Simulation summary

Experimentally, Cd0.25Zn0.75O (alloy, P63mc) has a band gap of 2.46 eV (film, near-band-edge luminescence). Calculations on ordered Cd0.25Zn0.75O (Cm) with HSE06@PBE yield a computed energy band gap of 1.9 eV.
With r²SCAN, we obtain for LiBa3 (Fm-3m) a DOS near EF (about ±0.4 eV) of 1.400 states/eV per atom.
Experiment gives unstrained BN (cubic, F-43m) a shear modulus of 409 GPa (isotropic average) and a Young's modulus of 862 GPa (298 K). With GGA-PBEsol, we obtain for c-boron nitride (under biaxial strain of +1% in the (001) plane) a hole effective mass (harmonic mean over directions) of 0.516 m_e, a G_Hill of 379.3 GPa, a Hill-averaged Young's modulus of 844.9 GPa, an elastic strain energy of 3.152 meV/atom and a mean in-plane normal stress in the tension-positive convention of 8.581 GPa.
With GGA-PBEsol, we obtain for ordered Sc0.5Al0.5N (R3m) (uniaxial strain ε = +0.5% along [1-100]) a K0 of 165 GPa.
Measurements on unstrained AlSb (zincblende, F-43m) find a smallest direct gap of 2.2 eV (300 K). Calculations on zinc-blende aluminum antimonide (uniaxially strained by +3% along [001], zero transverse strain) with GW (G₀W₀@PBE) yield a computed smallest direct gap of 2.020 eV.
Calculations on Li2F (P-3m1) (keeping the Ag2F lattice) with r²SCAN yield a DOS near EF (about ±0.2 eV) of 0.129 states/eV per atom, a direction-averaged Drude plasma frequency of 4.217 eV, an intraband plasma energy for polarisation parallel to the basal plane of 5.111 eV, a bare c-axis plasma frequency ωp,c of 1.057 eV, an orientationally averaged ρλ figure of merit of 24.38 10⁻¹⁶ Ω m² and an in-plane ρλ product of 16.60 10⁻¹⁶ Ω m².
In the lab, CsH (Fm-3m) shows a = 6.38 Å (NaCl type (B1)) and a density of 3.41 g/cm³ (rock salt, X-ray density). Calculations on rock-salt cesium hydride with GGA-PBEsol yield a lattice parameter along the a axis of 6.260 angstrom, a density of 3.626 g/cm³, an avg. NN distance rNN of 3.130 angstrom and a mean separation ⟨d⟩ between cesium and its 6 closest neighbors of 3.130 angstrom.
Experiment gives unstrained GaN (P63mc) a volume of 11.52 Å³/atom (diffraction). With GFN1-xTB (tight binding), we obtain for wurtzite gallium nitride (uniaxial strain ε = -2% along [0001]) an atomic volume of 13 Å3/atom.
Calculations on 2H-copper gallium oxide with GGA-PBEsol yield a stiffness matrix element C33 of 504.7 GPa, a stiffness matrix element C44 of 30.47 GPa, a ν_VRH of 0.337, an isotropic aggregate VP of 6.346 km s⁻¹, a transverse wave speed cT in a polycrystalline solid of 3.146 km s⁻¹ and a Debye temperature ΘD from the average sound velocity of 474.0 K.
In experiments on SrS (Fm-3m), the zone-centre TO phonon is 185 cm⁻¹. Calculations on rock-salt strontium sulfide with PET-OMAD-S (machine-learned potential) (remark: without LO-TO splitting) yield a highest Γ-point phonon frequency of 183 cm⁻¹.
Experimentally, Cd (P63/mmc) has a resistivity of 6.83 μΩ cm (hcp, 293 K). Calculations on hcp cadmium with r²SCAN yield an electron-phonon resistivity at 300 K of 14 uOhm cm.
When CoSi2 (Fm-3m) is measured, the Young's modulus is 160 GPa, the C11 is 225 GPa (single crystal, 298 K, ultrasonic), the C12 is 138 GPa (single crystal, 298 K, ultrasonic) and the C44 is 84 GPa (single crystal, 298 K, ultrasonic). With PET-OMAD-S (machine-learned potential), we obtain for fluorite-type cobalt disilicide a G_Hill of 83.92 GPa, a Hill-averaged Young's modulus of 220.1 GPa, a stiffness matrix element C11 of 278.6 GPa, a stiffness matrix element C12 of 152.8 GPa, a stiffness matrix element C44 of 101.8 GPa and a ν_VRH of 0.312.